Benchmark for C4H12CuN2O6 (C2/c)

Volume: calculated: HSE06+D3(BJ) 8.17 Å³/atom; r2SCAN+rVV10 7.89 Å³/atom; r2SCAN+D3(BJ) 7.959 Å³/atom; rVV10 8.168 Å³/atom; vdW-DF-C09 7.647 Å³/atom | lab: 8.51 Å³/atom (diffraction)